{"formula": "tetragonal HfZrTiN₃", "sg": "I4mm", "xc": "PET-OMAD-S (machine-learned potential)", "remark": "without LO-TO splitting", "top optical phonon [cm-1]": 630}
{"formula": "trigonal SrMg₂As₂", "sg": "P3̄m1", "xc": "PBEsol", "remark": "without LO-TO splitting", "top optical phonon [cm-1]": 266}
{"formula": "trigonal HfWC", "sg": "P3m1", "xc": "SevenNet-0 (machine-learned potential)", "remark": "without LO-TO splitting", "top optical phonon [cm-1]": 528}
{"formula": "cubic LuZnSn", "sg": "F4̄3m", "case": "constrained to the LuAuSn lattice", "xc": "PBEsol", "remark": "without LO-TO splitting", "top optical phonon [cm-1]": 163}
{"formula": "TaW2Nb", "sg": "Pmmm", "case": "on the lattice of TaW2Mo", "xc": "PET-OMAD-S (machine-learned potential)", "remark": "without LO-TO splitting", "top optical phonon [cm-1]": 263}
{"formula": "cubic WNbMo₂", "sg": "Fm3̄m", "xc": "MACE-MPA-0 (machine-learned potential)", "remark": "without LO-TO splitting", "top optical phonon [cm-1]": 237}
{"formula": "rock-salt yttrium monosulfide", "sg": "Fm3̄m", "xc": "PET-OMat-S (machine-learned potential)", "remark": "without LO-TO splitting", "top optical phonon [cm-1]": 282}
{"formula": "Heusler ScPt₂Sn", "xc": "PET-OMat-S (machine-learned potential)", "remark": "without LO-TO splitting", "top optical phonon [cm-1]": 192}
{"formula": "tetragonal Sc₂AlC₂", "sg": "I4/mmm", "xc": "PET-OMAD-S (machine-learned potential)", "remark": "without LO-TO splitting", "top optical phonon [cm-1]": 719}
{"formula": "tetragonal LiMg₂P₂", "sg": "I4/mmm", "xc": "r2SCAN+rVV10", "remark": "without LO-TO splitting", "top optical phonon [cm-1]": 352}
{"formula": "tetragonal NbGe₃", "sg": "I4/mmm", "xc": "PBEsol", "remark": "without LO-TO splitting", "top optical phonon [cm-1]": 189}
{"formula": "TaW2Mo", "sg": "Pmmm", "xc": "PET-OMAD-S (machine-learned potential)", "remark": "without LO-TO splitting", "top optical phonon [cm-1]": 248}
{"formula": "cubic LiAlSi", "sg": "F4̄3m", "xc": "PBEsol+D3(BJ)", "remark": "without LO-TO splitting", "top optical phonon [cm-1]": 391}
{"formula": "LaGeSi", "sg": "P63/mmc", "xc": "PET-OMAD-S (machine-learned potential)", "remark": "without LO-TO splitting", "top optical phonon [cm-1]": 308}
{"formula": "2H-zinc sulfide", "xc": "PET-OMAD-S (machine-learned potential)", "remark": "without LO-TO splitting", "top optical phonon [cm-1]": 337, "experiment": "ZnS (F-43m): highest zone-centre phonon 277 cm⁻¹ (Raman scattering at room temperature)"}
{"formula": "D022 VAl3", "sg": "I4/mmm", "case": "-1.6% uniaxial strain along [110]", "xc": "r2SCAN", "remark": "without LO-TO splitting", "top optical phonon [cm-1]": 430}
{"formula": "Heusler MgNi2In", "sg": "Fm-3m", "xc": "PET-OMAD-S (machine-learned potential)", "remark": "without LO-TO splitting", "top optical phonon [cm-1]": 288}
{"formula": "B1 titanium carbide", "case": "+3.38% [110]/[001] shear strain", "xc": "MACE-MPA-0 (machine-learned potential)", "remark": "without LO-TO splitting", "top optical phonon [cm-1]": 461}
{"formula": "tetragonal LuAg₂", "sg": "I4/mmm", "xc": "PET-OMAD-S (machine-learned potential)", "remark": "without LO-TO splitting", "top optical phonon [cm-1]": 137}
{"formula": "γ-TiAl", "sg": "P4/mmm", "xc": "LDA", "remark": "without LO-TO splitting", "top optical phonon [cm-1]": 319}
{"formula": "rhombohedral LuBSe₃", "sg": "R3̄c", "xc": "PET-OMAD-S (machine-learned potential)", "remark": "without LO-TO splitting", "top optical phonon [cm-1]": 728}
{"formula": "CuWMoAl", "sg": "F-43m", "xc": "r2SCAN", "remark": "without LO-TO splitting", "top optical phonon [cm-1]": 298}
{"formula": "hexagonal TiNb₂C", "sg": "P6₃/mmc", "xc": "PET-OMat-S (machine-learned potential)", "remark": "without LO-TO splitting", "top optical phonon [cm-1]": 591}
{"formula": "cubic PtCu₃", "sg": "Pm3̄m", "case": "under 1.5 GPa pressure", "xc": "PET-OMAD-S (machine-learned potential)", "remark": "without LO-TO splitting", "top optical phonon [cm-1]": 239}